| Compound | Space group | Case | Functional | Remark | Volume [Å³ per atom] | experiment |
|---|---|---|---|---|---|---|
| MoAl5 | P6322 | - | GGA-PBEsol | - | 15.1 | volume 15.43 Å³/atom (diffraction) |
| LaNiSb | P63/mmc | +2.4% biaxial strain in the (10-10) plane | PET-OMat-S (machine-learned potential) | - | 24.4 | - |
| HfNi2Si2 | No. 139 | -0.75% uniaxial strain along [100] | PET-OMat-S (machine-learned potential) | - | 13.5 | - |
| Fe2Ru9Zn | P4/mmm | - | GGA-PBEsol | - | 12.9 | - |
| ScTlSe2O8 | No. 164 | - | MACE-MPA-0 (machine-learned potential) | - | 18.8 | - |
| lead bromide chloride (PbBrCl) | No. 65 | - | r²SCAN | - | 36.0 | - |
| Hf3NbC2N2 | No. 166 | - | GGA-PBEsol | - | 11.5 | - |
| Y3Ni4Sn4 | No. 71 | - | r2SCAN+rVV10 | - | 19.4 | - |
| CrPd4Au3 | No. 139 | no spin | r2SCAN-L | - | 15.8 | - |
| theta-tantalum(III) nitride | - | -3.6% biaxial strain in the (10-10) plane | DFT-LDA | - | 9.9 | unstrained TaN (P-6m2): volume 10.78 Å³/atom (diffraction) |
| cadmium orthogermanate (Cd2GeO4) | No. 55 | - | r²SCAN | - | 11.6 | Cd2GeO4 (Pnma): volume 13.54 Å³/atom (diffraction) |
| NaMoIn2F6 | No. 139 | - | MACE-MPA-0 (machine-learned potential) | - | 18.1 | - |
| Na2YSbTe4 | No. 10 | - | r2SCAN-L | - | 31.7 | - |
| Ti4RuCo4Ni | No. 123 | - | PET-OMat-S (machine-learned potential) | - | 13.0 | - |
| PtNiAl2 | No. 123 | P4/mmm order with 33% unlike pairs | GGA-PBEsol | - | 13.0 | - |
| BaNi2Ga5 | No. 71 | - | r²SCAN | - | 18.2 | - |
| CdHgSe2 | No. 160 | - | GGA-PBEsol | - | 28.6 | - |
| Al5P2As3 | No. 119 | - | HSE | - | 21.9 | - |
| C12H8AuN5O3 | C2 | -1.5% biaxial strain in the (001) plane | rVV10 | - | 11.1 | - |
| VBr2Cl | Ama2 | - | rVV10 | - | 26.4 | - |
| Ce2Ir3PdSi4 | P-4m2 | - | GGA-PBEsol | - | 16.8 | - |
| cubic Laves phase NbCr2 | - | at 3 GPa | mBEEF | - | 13.2 | NbCr2 (Fd-3m) at ambient pressure: volume 14.13 Å³/atom (diffraction) |
| CrCo7 | P4/mmm | - | r²SCAN | doubtful | 11.2 | - |
| Sc3P2Bi | No. 194 | -4.5% uniaxial strain along [0001] | GGA-PBEsol | - | 20.2 | - |
| PbCd3S2Se2 | No. 160 | - | r²SCAN | - | 29.3 | - |
| C54H58Si2 | No. 2 | - | rVV10 | - | 9.1 | volume 9.40 Å³/atom (90 K, diffraction) |
| C24H15F6O8AsS8 | No. 2 | - | HSE06+D3 | - | 11.8 | - |
| KZnCoH6 | No. 149 | at 15 GPa | PET-OMat-S (machine-learned potential) | - | 7.8 | - |
| TiMnAg6 | No. 123 | - | r²SCAN | - | 17.3 | - |
| C13H9BrN2O2S | No. 14 | - | r2SCAN+D3(BJ) | - | 10.8 | volume 11.37 Å³/atom (294 K, diffraction) |
| BaSn2Te3 | No. 164 | - | GGA-PBEsol | - | 34.6 | - |
| Ca2Ag2PbSn3 | No. 8 | at 0.5 GPa | HSE | - | 25.6 | - |